Simulation summary

Task: estimate the DFT (r2SCAN) result for Al₂CuAgTe₄ (space group I4̄2m).
Answer: V/N 28.9 Å³/atom

Q: What does DFT (r2SCAN) give for NiCoMn₂Y₂Ge₄ (space group C222)?
A: The V/N is 16.8 Å³/atom.

Task: estimate the LAK result for SnAlCuSe₄ (space group I4̄) (-2% (001) biaxial strain).
Answer: V/N 25.8 Å³/atom

Task: estimate the SevenNet-0+D3(BJ) (machine-learned potential) result for TiZrMgO₅ (space group Cmc2₁).
Answer: V/N 12.6 Å³/atom

Task: estimate the PET-MAD-S 1.6+D3(BJ) (machine-learned potential) result for Ga₂AlInTeSe₃ (space group Cm).
Answer: V/N 27.4 Å³/atom

Q: What does rev-vdW-DF2 give for Mg2Pb3S5 (space group R-3m)?
A: The V/N is 23.8 Å³/atom.

Q: What does PET-MAD-S 1.6 (machine-learned potential) give for CuLaMg₂P₃ (space group P6₃/mmc)?
A: The V/N is 22.1 Å³/atom.

In the lab, Zn2SiO4 (R-3) shows a volume of 12.52 Å³/atom (diffraction).
Task: estimate the PET-OMat-S+D3(BJ) (machine-learned potential) result for Zn2SiO4 (space group I-42m).
Answer: V/N 12.5 Å³/atom

Q: What does vdW-DF-cx give for AuPdTi (space group I4mm) (-1.5% (110) biaxial strain)?
A: The V/N is 15.4 Å³/atom.

Task: estimate the PBEsol+D3(BJ) result for Al₂GaBP₄ (space group Pmm2) (under 1.5 GPa).
Answer: V/N 17.4 Å³/atom

Task: estimate the DFT (PBEsol) result for AlSc₂N (space group P6₃/mmc).
Answer: V/N 15.8 Å³/atom

Task: estimate the CHGNet 0.3.0 (machine-learned potential) result for ScAgCr2O8 (space group I-4m2) (at 7.5 GPa).
Answer: V/N 11.9 Å³/atom

Task: estimate the r2SCAN+rVV10 result for MgAsSe3 (space group R-3).
Answer: V/N 24.8 Å³/atom

Q: What does DFT (r2SCAN) give for InRhPtMg (space group F4̄3m)?
A: The V/N is 16.0 Å³/atom.

Q: What does PET-OMAD-S (machine-learned potential) give for infinite-layer CuSrO₂ (-0.8% (001) biaxial strain)?
A: The V/N is 12.8 Å³/atom.

Task: estimate the hybrid DFT (HSE06) result for AgCaAsO₄ (space group I4̄).
Answer: V/N 18.2 Å³/atom